BeZn2S2Se in No. 156 by PBEsol => θD^el 371.8 K
KSbO2 in No. 166 by MACE-MPA-0 (machine-learned potential) => K0 71 GPa
LiCoSc2 in No. 225 by LDA => near-Fermi-level density of states (DOS, window half-width ≈ 0.2 eV) 0.651 states/eV per atom, mean Fermi velocity ⟨vF⟩ 3.844 10⁵ m/s, polycrystalline shear modulus in the Voigt-Reuss-Hill approximation 30.72 GPa, Hill-averaged Young's modulus 83.22 GPa, elastic constant C11 164.2 GPa, elastic constant C12 60.70 GPa
PbAl2TiO6 in No. 123 by MACE-MPA-0 (machine-learned potential) => K0 169 GPa
Cd3In in No. 221, on the lattice of Ag3In by r²SCAN => elastic constant C44 11.91 GPa, Poisson's ratio (Voigt–Reuss–Hill average) 0.430, longitudinal wave velocity of the polycrystalline aggregate 4.125 km s⁻¹, polycrystalline transverse sound velocity 1.444 km s⁻¹, θD^el 185.1 K
3R-CaSi2 by MACE-MPA-0 (machine-learned potential) => lowest zone-centre optic mode frequency (negative when imaginary) 162.2 cm-1
Pt6Ge2Si in No. 189, +2% uniaxial strain along [1-100], other dimensions held by LDA => calculated band gap 0.00 eV
TlAlPAs in Pmm2 by PET-OMat-S (machine-learned potential) => atomic volume 25.7 Å³/atom
AlB2N3 in No. 194, at 3 GPa by PBE0@PBE => calculated band gap 4.19 eV
delta-AuSn by PBE+D3(BJ) => near-Fermi-level density of states (DOS, window half-width ≈ 0.2 eV) 0.312 states/eV per atom, mean Fermi velocity ⟨vF⟩ 11.59 10⁵ m/s
rock-salt SnSb, +1% uniaxial strain along [001] by MACE-MPA-0 (machine-learned potential) => atomic volume 29.6 Å³/atom; vs experiment: unstrained SnSb (Fm-3m): volume 28.79 Å³/atom (diffraction)
Sr2Sn2As3Cl3 in No. 8, -1.5% biaxial strain in the (100) plane by rev-vdW-DF2 => atomic volume 27.2 Å³/atom
Ba2RuTaO6 in No. 225 by LDA => magnetic moment per atom 0.09 μB per atom
In3Ga4As7 in R3m by PET-OMAD-S (machine-learned potential) => ΔEf -0.24 eV atom⁻¹
NbW2Mo3 in No. 12, +0.8% biaxial strain in the (001) plane by PET-MAD-S 1.6 (machine-learned potential) => strain energy per atom 2.191 meV/atom, average in-plane stress (tensile positive) 2.703 GPa
Y3Sc4AlN8 in Pm by revPBE => calculated direct band gap 0.306 eV
SnCO4 in No. 9, +1% biaxial strain in the (001) plane by PBEsol => a 8.044 angstrom, lattice constant b 4.953 angstrom, lattice constant c 7.683 angstrom, theoretical density 4.453 g/cc, ⟨dNN⟩ 1.486 angstrom, shortest bond length from C to its first coordination sphere 1.369 angstrom
Ag4SnSe2S2 in P-421m by LDA (remark: doubtful) => near-Fermi-level density of states (DOS, window half-width ≈ 0.4 eV) 0.132 states/eV per atom
Pd4Se in No. 114, on the lattice of Pd4S by AM05 => near-Fermi-level density of states (DOS, window half-width ≈ 0.2 eV) 0.426 states/eV per atom
W4Se7Te in No. 8, -0.8% uniaxial strain along [010] by GFN1-xTB (tight binding) => strain energy per atom 0.718 meV/atom, tension-positive uniaxial stress -1.519 GPa
Pt3PdSi2 in Amm2, +2% biaxial strain in the (010) plane, other dimensions held by WC => near-Fermi-level density of states (DOS, window half-width ≈ 0.4 eV) 0.196 states/eV per atom
willemite-II Si3N4, at 2 GPa by PBEsol => atomic volume 9.5 Å³/atom; vs experiment: Si3N4 (P63/m) at ambient pressure: volume 10.40 Å³/atom (295 K, diffraction)
CoAuInBi in No. 31, +4.5% shear strain between [001] and [010] by PBEsol => near-Fermi-level density of states (DOS, window half-width ≈ 0.2 eV) 0.611 states/eV per atom, strain energy per atom 4.020 meV/atom, σ_shear 1.459 GPa
PtZrTiS6, sheet, +0.75% biaxial strain in its plane by PBE+SOC => hole conductivity effective mass (directional harmonic mean) 0.502 m_0